DFT results

| Compound | Space group | System | Theory | Remark | Result | experiment |
|---|---|---|---|---|---|---|
| triclinic CdSnGePAs | P1 | - | r2SCAN | - | volume 24.1 Å³/atom | - |
| Mg2NF | Fd-3m | - | PBEsol | - | energy of formation -1.78 eV/atom | - |
| monoclinic Ti4SnS10 | C2/m | +1.2% biaxial strain in the (001) plane | HSE06+D3 | - | longest distance from Ti to its first shell of neighbours 2.518 Å; strain normal to the (001) plane -0.753 % | - |
| monoclinic nickel diselenide (NiSe2) | C2/m | +1.2% biaxial strain in the (001) plane | r2SCAN | - | lattice constant a 18.52 Å; lattice constant b 3.624 Å; lattice constant c 4.862 Å; density 6.616 g/cm³; mean distance to the nearest neighbour 2.411 Å; shortest distance from Ni to its first shell of neighbours 2.397 Å | unstrained NiSe2 (Pa-3): density 6.7948 g/cm³ (300 K) |
| rhombohedral Al7PAs2Sb4 | R3m | at 4 GPa | GW (G₀W₀@PBEsol) | - | theoretical smallest direct gap 1.274 eV | - |
| trigonal NaMnVF6 | P312 | - | MACE-MPA-0 (machine-learned potential) | - | shear modulus (Hill average) 18.11 GPa; Young's modulus (Hill average) 47.00 GPa; elastic constant C11 94.40 GPa; elastic constant C12 48.62 GPa; elastic constant C13 18.06 GPa; elastic constant C33 39.26 GPa | - |
| tetragonal RbLiZnS2 | I-4m2 | - | AM05 | - | shear modulus (Hill average) 21.75 GPa; Young's modulus (Hill average) 53.60 GPa; elastic constant C11 80.24 GPa; elastic constant C12 7.14 GPa; elastic constant C13 17.99 GPa | - |
| triclinic Cu3As2O8 | P-1 | -0.75% uniaxial strain along [100] | HSE06 | not the ground state | longest distance from As to its first shell of neighbours 1.715 Å; mean transverse strain 0.253 % | - |
| monoclinic SrCa2Te3 | C2/c | - | B1WC | doubtful: it includes the strain energy of another functional's geometry | energy relative to the Immm order -0.449 meV/atom | - |
| triclinic C14H12N2S4 | P-1 | - | rVV10 | without LO-TO splitting | top optical phonon 3140 cm-1 | - |
| orthorhombic Co5Cu2 | Immm | - | HSEsol | - | density of states within about 0.2 eV of the Fermi level 0.275 states/eV per atom; spin polarisation near the Fermi level -30.43 %; largest spin moment on one atom 2.096 μB | - |
| Sn3Cd4SeTe6 | C2/m | on the lattice of Sn3Ge4SeTe6 | vdW-DF-cx | - | density of states within about 0.4 eV of the Fermi level 0.194 states/eV per atom | - |
| tetragonal Sc5RhZn4 | P4/mmm | - | HSE06 | - | theoretical band gap 0.00 eV | - |
| hexagonal Zr3Ti3Sn2Ga | P-62m | - | r2SCAN | - | density 6.639 g/cm³; mean distance to the nearest neighbour 2.765 Å; lattice constant a 7.376 Å; lattice constant c 3.846 Å; mean distance from the Ga site to its 9 nearest neighbours 2.699 Å | - |
| triclinic C14H18Br2At2N2 | P-1 | +1.5% uniaxial strain along [100] | r2SCAN | doubtful | hole mass (harmonic mean over directions) 3.650 m_e | - |
| monoclinic Mo4WAl | C2/m | +2% biaxial strain in the (001) plane, other dimensions held | LDA | - | density of states within about 0.2 eV of the Fermi level 0.606 states/eV per atom | - |
| tetragonal ZrNi2In5 | I4/mmm | - | r2SCAN | - | density of states within about 0.2 eV of the Fermi level 0.360 states/eV per atom | - |
| rhombohedral Al2V3Mo2 | R-3m | - | HSE06 | - | volume 14.3 Å³/atom | - |
| InTaO4 | P21212 | - | HSE06 | - | theoretical band gap 4.54 eV | - |
| cubic Co7Sn | Fm-3m | +1.6% uniaxial strain along [110] | PBEsol | - | volume 11.5 Å³/atom | - |
| rhombohedral Ni2Se3 | R-3 | -1% biaxial strain in the (0001) plane | WC | - | density of states within about 0.2 eV of the Fermi level 0.610 states/eV per atom | - |
| triclinic C6H2B2Cl2O4 | P-1 | at 2 GPa | vdW-DF2 | - | volume 11.9 Å³/atom | C6H2B2Cl2O4 (P-1) at ambient pressure: volume 13.04 Å³/atom (100 K, diffraction) |
| tetragonal UPt2Ge2 | P4/nmm | - | r2SCAN | doubtful: it includes the strain energy of another functional's geometry | energy of formation -0.71 eV/atom | - |
| tetragonal Pb2GeSiP4 | I-4 | - | r2SCAN | - | lattice constant a 6.733 Å; lattice constant c 8.204 Å; density 5.706 g/cm³; mean distance to the nearest neighbour 2.431 Å | - |
| monoclinic Lu2ScNbO7 | Cm | on the lattice of Lu2AlNbO7 | r2SCAN | - | mean distance to the nearest neighbour 1.931 Å; mean distance from the Sc site to its 4 nearest neighbours 1.963 Å | - |
| tetragonal FeIr3Ga2 | P4/mmm | +2% biaxial strain in the (110) plane | PBEsol | - | strain normal to the (110) plane -1.866 % | - |
| orthorhombic nickel digermanide (NiGe2) | Cmce | +1.5% shear strain between [100] and [010] | PBEsol | - | density of states within about 0.4 eV of the Fermi level 0.369 states/eV per atom; energy relative to the unstrained cell 0.376 meV/atom; shear stress 0.561 GPa | - |
| Ru9Pt | P-6m2 | - | MACE-MPA-0 (machine-learned potential) | - | volume 14.0 Å³/atom | - |
| rhombohedral CoRhF6 | R-3 | - | optPBE-vdW | - | density of states within about 0.2 eV of the Fermi level 0.703 states/eV per atom; spin polarisation near the Fermi level -74.79 %; largest spin moment on one atom 2.866 μB | - |
| BaAu2SiS3Se | P1 | P1 order with 40% unlike pairs | BEEF-vdW | doubtful: it includes the strain energy of another functional's geometry | energy relative to the P1 order with 50% unlike pairs -0.848 meV/atom | - |
| orthorhombic Mg2ZnAl | Amm2 | - | r2SCAN | - | volume 18.6 Å³/atom | - |
| monoclinic FeCd2SeTe2 | C2/m | - | MACE-MPA-0 (machine-learned potential) | - | bulk modulus 42 GPa | - |